Simulation summary

Formula & Symmetry & Case & Functional & Remark & Result & expt. \\
\hline
V-Au compound VAu$_{4}$ & C2/m, #12 & - & BEEF-vdW & - & density of states N(E) averaged over approximately E$_{F}$ ± 0.4 eV 0.715 states/eV per atom; maximum local spin moment 2.255 μB & VAu4 (I4/m): ordered moment = 1 μB (for V, pulsed-field magnetization) \\
PbSeSr$_{4}$Te$_{4}$ & Cm, #8 & - & MACE-MPA-0 (machine-learned potential) & - & volume 36.1 Å^3/atom & - \\
CdS$_{2}$SeTeZn$_{3}$ & Pmm2, #25 & - & DFT-LDA & doubtful & hole effective mass m$_{h}$* harmonically averaged over directions 0.237 mₑ & - \\
strontium lead nitride SrPbN$_{2}$ & I-42d, #122 & - & HSE & - & wavenumber of the lowest-lying optical phonon at the Brillouin zone centre (negative if imaginary) 98.71 1/cm & - \\
Hf-Co-In compound Hf$_{3}$Co$_{2}$In$_{3}$ & P-62m, #189 & - & r²SCAN & - & wavenumber of the lowest-lying optical phonon at the Brillouin zone centre (negative if imaginary) 79.33 1/cm & - \\
Hg$_{2}$S$_{3}$Se$_{3}$Zn$_{4}$ & P3m1, #156 & +2% uniaxial strain parallel to [0001] & GGA-PBEsol & - & volume 22.9 Å^3/atom & - \\
Y2ScInN4 & P4/mmm & -1.5% biaxial strain in the (001) plane & GGA-PBEsol & - & volume 12.9 Å^3/atom & - \\
W-Re compound W$_{2}$Re & Cmmm, #65 & - & HSE & without LO-TO splitting & highest-frequency Γ mode without LO–TO splitting 211 1/cm & - \\